{"formula": "rutile ZnF2", "sg": "P42/mnm", "xc": "r2SCAN0", "V/N [A^3/atom]": 11.3, "experiment": "volume = 11.56 Å³/atom (293 K, diffraction)"}
{"formula": "rhombohedral RuY3O6", "sg": "R-3", "xc": "r2SCAN meta-GGA", "V/N [A^3/atom]": 13.0}